| compound | symmetry | case | functional | remark | computed band gap Eg [eV] | experiment |
|---|---|---|---|---|---|---|
| tetragonal RaCrS2 | #129 | - | DFT-HSE06 | doubtful | 0.86 | - |
| K2SnHfSe4 | P-1 | - | DFT-HSE06 | - | 0.00 | - |
| monoclinic C4MnNS5 | #15 | at 1 GPa | rVV10 | - | 1.05 | - |
| stibivanite (Sb2VO5) | #15 | FM | DFT-HSE06 | - | 3.43 | - |
| tetragonal BaRuPF | #129 | - | PBEsol+DMFT | - | 0.00 | - |
| triclinic Sc2Al3SiGe | #2 | ordered, space group P-1, 100% unlike pairs | DFT (LDA) | - | 0.00 | - |
| C10H8Br2F2Sb2Pt | P-1 | +2% biaxial strain in the (100) plane | sX-LDA | - | 0.68 | - |
| orthorhombic Ba2Ca2ZnCu | #38 | - | DFT-PBEsol | - | 0.00 | - |
| rhombohedral Zr3O | #167 | +3% equibiaxial strain in (11-20) | DFT-PBEsol | - | 0.00 | - |
| monoclinic C14H10N2 | #14 | at 0.5 GPa | HSE06+D3(BJ) | - | 3.37 | - |
| tetragonal Pt2CoNiGe2 | #115 | at the lattice parameters of Pt2NiPdGe2 | DFT-PBEsol | - | 0.00 | - |
| triclinic SnTeS4 | #2 | +0.5% equibiaxial strain in (100) | GW (G0W0 from r²SCAN) | - | 1.50 | - |
| tetragonal TiCo2Ge | #123 | - | DFT-HSE06 | - | 0.00 | - |
| tetragonal Sr2Co2O5 | #123 | - | DFT-r2SCAN | - | 0.00 | - |
| tetragonal Cu2CoAl4 | #123 | - | HISS | - | 0.00 | - |
| trigonal RaZn2P2 | #164 | at the lattice parameters of RaCd2P2 | r²SCAN+rVV10 | - | 0.45 | - |
| rhombohedral TaS2 | #166 | -3% uniaxial strain parallel to [11-20] | DFT (LDA) | - | 0.00 | - |
| Zr2WTi2C5 | R-3m | at 12 GPa | HSE12s | - | 0.00 | - |
| Cr6PdGa | Pm-3 | - | DFT (LDA) | - | 0.00 | - |
| monoclinic SO2 | #4 | - | QSGW | - | 7.32 | - |
| triclinic C16H22Br6F2As2Sn | #2 | - | HSE06+D3(BJ) | - | 3.06 | - |
| orthorhombic KCs3I4 | #65 | at the lattice parameters of KTl3I4 | CAM-B3LYP | - | 7.62 | - |
| spinel ZnTi2O4 | - | ε_biax = +2% in the (111) plane, all other strains zero | SOGGA | - | 0.00 | - |
| rhombohedral HfTiSnS6 | #148 | +1.5% uniaxial strain parallel to [11-20] | r²SCAN+D3(BJ) | - | 0.42 | - |
| hexagonal CsHgNO3Cl2 | #194 | -0.5% equibiaxial strain in (10-10) | HSE12s | - | 5.27 | unstrained CsHgNO3Cl2 (P63/mmc): band gap = 3.1 eV |
| rhombohedral Lu6TaO12 | #148 | - | vdW-DF2 | - | 0.00 | - |
| hexagonal WTa3Se8 | #187 | - | HSE06+D3(BJ) | - | 0.00 | - |
| BaGe2P2 | R-3m | - | BEEF-vdW | - | 0.00 | - |
| triclinic C22H18O2 | #2 | at 2 GPa | r²SCAN+D3(BJ) | - | 2.20 | - |
| B11 TiAg | P4/nmm | +0.8% uniaxial strain along [110] | DFT-HSE06 | - | 0.00 | - |
| orthorhombic Cs3H2F | #63 | - | M06-SX | - | 3.63 | - |
| TlGeTe3 | P21/m | at 2 GPa | DFT-HSE06 | - | 0.00 | - |